DFT results

At the DFT-r2SCAN level, PbGe4STe4 [R3m, no. 160] (remark: doubtful: it includes the strain energy of another functional's geometry) shows a formation energy per atom of -0.13 eV per atom.

At the GLLB-SC level, GeHfO3 [Pm-3m] shows a computed band gap of 3.64 eV.

According to PBE+D3(BJ), WReS2Te2 [P-6m2, no. 187] has an electronic density of states near the Fermi level (within about 0.2 eV) of 0.384 states/eV per atom.

At the DFT-PBE level, CoNi3Si8 [Pmmm] (-2% biaxial strain in the (001) plane) shows an electronic density of states near the Fermi level (within about 0.4 eV) of 0.198 states/eV per atom, a total energy per atom referenced to zero strain of 9.415 meV atom⁻¹ and an average of the two in-plane principal stresses (tension taken as positive) of -5.822 GPa.

At the DFT-PBEsol level, SiWO5 [Pm, no. 6] (+0.5% biaxial strain in the (001) plane) shows a computed minimum vertical band gap of 2.552 eV.

According to HSE06@PBE, CdZn2O3 [R3, no. 146] (at 5 GPa) has a computed band gap of 1.82 eV.

According to DFT-PBEsol, Hf5ZrN6 [P-6m2, no. 187] (-1% biaxial strain in the (0001) plane) has a volume of 11.3 Å3/atom.

At the DFT-PBEsol level, HfTaC2 [P4/mmm, no. 123] shows a formation energy per atom of -0.87 eV per atom.

At the DFT-PBEsol level, double perovskite cesium sodium indium chloride shows a me* of 0.42 m₀.

At the DFT (LDA) level, IrNiSi2 [P4mm, no. 99] shows a volume of 12.4 Å3/atom.

At the DFT-PBEsol level, Ba2SbTaO6 [P4/mmm, no. 123] shows a computed band gap of 0.00 eV.

At the DFT (LDA) level, rock-salt copper(II) oxide shows a volume of 8.9 Å3/atom. In experiments on CuO (C2/c), the volume is 10.13 Å³/atom (diffraction).